LDA run on cubic diamond (C), uniaxial strain ∥ [001]: -3%, transverse dimensions constant finished: energy relative to the unstrained cell = 17.96 meV/atom, uniaxial stress, positive in tension = -34.51 GPa
GFN1-xTB (tight binding) run on BAs (P63/mmc, hexagonal), (0001) in-plane biaxial strain of +0.5% finished: lowest optical phonon at the zone centre (negative if imaginary) = -196.4 cm⁻¹
r2SCAN run on Pb3SeTe2 (P-3m1, trigonal), under 1 GPa pressure finished: volume = 32 Å³ per atom
PBE run on ordered Mg0.5Zn0.5MoO4 (P2, monoclinic) finished: electron effective mass = 1.40 electron masses
HSE06 run on antiperovskite Ca3PbO finished: calculated smallest direct gap = 0.390 eV
SevenNet-l3i5 (machine-learned potential) run on MgPb3ZnTe5 (Cm) finished: formation energy = -0.4 eV per atom
r2SCAN run on Na3SbO4 (P-43n, cubic), (111) in-plane biaxial strain of -1% finished: hole mass (harmonic mean over directions) = 3.108 m_e
PBE run on β-CuCl finished: lowest optical phonon at the zone centre (negative if imaginary) = 46.41 cm⁻¹
PBE run on Sr2BiAsO6 (I4/m, tetragonal), (001) in-plane biaxial strain of -4.5% (remark: doubtful) finished: hole mass (harmonic mean over directions) = 1.528 m_e
optB88-vdW run on WSSe (P3m1, trigonal) (remark: doubtful: it includes the strain energy of another functional's geometry) finished: energy relative to the P-6m2 order = -4.379 meV/atom
SevenNet-0 (machine-learned potential) run on zinc-blende MgSe (F-43m), on the lattice of AgSe finished: longitudinal speed of sound in a polycrystal = 4.806 km/s, transverse speed of sound in a polycrystal = 2.418 km/s, elastic Debye temperature = 270.0 K
CHGNet 0.3.0 (machine-learned potential) run on rock-salt AgCl (Fm-3m) finished: volume = 22 Å³ per atom; vs measured: volume 21.33 Å³/atom (diffraction)
PBEsol run on AlTaO4 (Cmmm, orthorhombic), (100) in-plane biaxial strain of -1% finished: volume = 10 Å³ per atom; vs measured: unstrained AlTaO4 (C2/m): volume 11.73 Å³/atom (diffraction)
PBE+U run on KFeTe2 (C2/c, monoclinic), (010) in-plane biaxial strain of +1.5% finished: magnetic moment = 0.0 μB per atom
HSE06@PBE run on Ga2AlBP4 (Pm, monoclinic) finished: calculated smallest direct gap = 1.527 eV
PBEsol run on Ag2MgGeS4 (I-4, tetragonal) finished: hole mass (harmonic mean over directions) = 0.546 m_e
r2SCAN run on TaTi3Si4 (Pmmm, orthorhombic) finished: density of states within about 0.2 eV of the Fermi level = 0.546 states/eV per atom
LDA run on TaWGe2Si2 (C2/m, monoclinic), (010) in-plane biaxial strain of +3% finished: calculated band gap = 0.0 eV
PBE run on rutile TiO2 (P42/mnm), on the lattice of VO2 finished: calculated smallest direct gap = 1.928 eV; vs measured: unstrained TiO2 (rutile, P42/mnm): smallest direct gap 3.2 eV
PBEsol run on Ge7C (Pmn21, orthorhombic) (remark: without LO-TO splitting) finished: highest zone-center phonon = 551 cm⁻¹
LDA run on SbAs7 (Pm, monoclinic) (remark: doubtful) finished: density of states within about 0.2 eV of the Fermi level = 0.104 states/eV per atom
PBE run on CrFeZnAl (P4mm, tetragonal) finished: magnetic moment = 1.2 μB per atom
rev-vdW-DF2 run on AgMgAuSn (F-43m, cubic), under 3 GPa pressure finished: volume = 19 Å³ per atom
GFN1-xTB (tight binding) run on ordered Si0.5Ge0.5 (R-3m, rhombohedral), (0001) in-plane biaxial strain of +1% (remark: without LO-TO splitting) finished: highest zone-center phonon = 418 cm⁻¹; vs measured: Si0.5Ge0.5 (diamond-type random alloy, Fd-3m): highest zone-centre phonon 490 cm⁻¹ (film, 300 K, Raman scattering)